HfNbC (space group Fmmm)
functional: HSE
formation enthalpy: -0.2 eV/atom

Cs₂PdH₄ (space group P4₂/mnm, #136), uniaxial strain ∥ [001]: +3.6%
functional: r²SCAN+D3(BJ)-ATM
lowest ω_opt(Γ) (< 0 if imaginary): 32.76 cm⁻¹
⟨ε_∞⟩: 2.800
direction-averaged n(0): 1.673
extraordinary minus ordinary refractive index: 0.020

SrNi₂Cd (space group R3̄m, #166)
functional: TM
density of states within about 0.2 eV of the Fermi energy: 0.574 states/eV per atom

lutetium phosphate (space group P4/nbm, #125)
functional: r²SCAN+D3(BJ)
average volume per atom: 10 Å^3/atom
experiment: LuPO4 (I41/amd): volume = 11.45 Å³/atom (diffraction)

LaOs₂Al₂B (space group P4/mmm, #123)
functional: GGA-PBEsol
bulk modulus B: 161 GPa

Cs2TlInTe2 (space group Pm), 1 + 1 superlattice
functional: AM05
remark: doubtful: it includes the strain energy of another functional's geometry
formation enthalpy: -0.6 eV/atom

ZrSi5N8 (space group R-3m)
functional: AM05
effective mass of electrons: 0.47 m_e

NbMoAs₂ (space group Imm2, #44)
functional: PET-OMat-S (machine-learned potential)
formation enthalpy: -0.4 eV/atom

Ti₂NAs (space group R3m, #160)
functional: MACE-MPA-0 (machine-learned potential)
elastic stiffness coefficient c44: 132.9 GPa
Poisson's ratio ν_H in the Hill approximation: 0.300
polycrystalline longitudinal sound velocity: 7.370 km/s
polycrystalline shear wave velocity: 3.938 km/s
Debye temperature (elastic): 559.9 K

ordered Sc₀.₂₅In₀.₅Al₀.₂₅N (space group R3̄m, #166), biaxially strained by +2.4% in the (0001) plane
functional: vdW-DF-cx
E_strain: 17.41 meV per atom
mean in-plane stress (negative in compression): 9.730 GPa

LaPrPt10 (space group Immm)
functional: GGA-PBEsol
average volume per atom: 18 Å^3/atom

ordered Pb₂ZnS₁.₅Se₁.₅ (space group P3m1, #156)
functional: GGA-PBEsol
calculated band gap E_g: 0.7 eV

ordered KBa₀.₅Sr₀.₅I₃ (space group R3, #146)
functional: PET-MAD-S 1.6 (machine-learned potential)
lowest ω_opt(Γ) (< 0 if imaginary): 24.97 cm⁻¹

CsZnP (space group P6̄m2, #187)
functional: PBEsol+D3(BJ)+SOC
effective mass of electrons: 0.15 m_e

Mg2CdNd (space group Fm-3m)
functional: HSE12
bulk modulus B: 99 GPa

ordered Li₂ZrSe₁.₅S₁.₅ (space group Cm, #8)
functional: GGA-PBEsol
formation enthalpy: -1.4 eV/atom

InGaAlP3 (space group Pmm2)
functional: r²SCAN
remark: doubtful
effective mass of electrons: 0.36 m_e

ScW₂Al₄ (space group I4/mmm, #139)
functional: r²SCAN
average volume per atom: 16 Å^3/atom

Ca₂LaBiO₆ (space group C2/m, #12)
functional: AM05
calculated minimum direct energy gap: 1.718 eV

ordered TiPtGe₀.₅Si₀.₅ (space group R3m, #160)
functional: evGW0@r²SCAN
calculated minimum direct energy gap: 1.958 eV

AlB3N4 (space group P-43m), +1.5% uniaxial strain along [111]
functional: LDA
average volume per atom: 7 Å^3/atom

TiZn₅ (space group P2/m, #10)
functional: r²SCAN
density of states within about 0.4 eV of the Fermi energy: 0.434 states/eV per atom
maximum zone-centre vibrational frequency of the computational cell: 273.6 cm⁻¹

K₂TlInCl₈ (space group I4̄, #82), at 3 gigapascals
functional: r²SCAN
remark: without LO-TO splitting
highest phonon wavenumber at q = 0 (without LO–TO splitting): 331 cm⁻¹

RbLi₂YCl₆ (space group R3̄, #148), at 4 gigapascals
functional: GGA-PBEsol
calculated band gap E_g: 5.0 eV

In₇Sn₃ (space group C2/m, #12)
functional: HSE
calculated band gap E_g: 0.0 eV

YSc₄InN₆ (space group Pmmm, #47)
functional: r²SCAN
harmonic average of the effective mass of holes over crystal directions: 0.427 m_e

B1 yttrium nitride, biaxially strained by +0.5% in the (001) plane
functional: PET-OMAD-S (machine-learned potential)
remark: without LO-TO splitting
highest phonon wavenumber at q = 0 (without LO–TO splitting): 247 cm⁻¹

Mg3PCl3 (space group Pm-3m)
functional: r²SCAN
average volume per atom: 20 Å^3/atom

BaSiO3 (space group P212121)
functional: r²SCAN
⟨ε_∞⟩: 2.842
direction-averaged n(0): 1.686
experiment: refractive index = 1.67

hafnium ditelluride (space group P6₃mc, #186)
functional: LDA
lowest ω_opt(Γ) (< 0 if imaginary): 19.31 cm⁻¹

BaCa₂SeO₆ (space group R3̄, #148), (0001) in-plane biaxial strain of +2%, no out-of-plane cell relaxation
functional: GGA-PBEsol
lowest ω_opt(Γ) (< 0 if imaginary): 89.90 cm⁻¹
⟨ε_∞⟩: 3.897
direction-averaged n(0): 1.974
extraordinary minus ordinary refractive index: -0.009

bismuth niobate (space group I4₁/a, #88)
functional: r²SCAN+rVV10
average volume per atom: 13 Å^3/atom
experiment: BiNbO4 (P-1): volume = 13.55 Å³/atom (diffraction)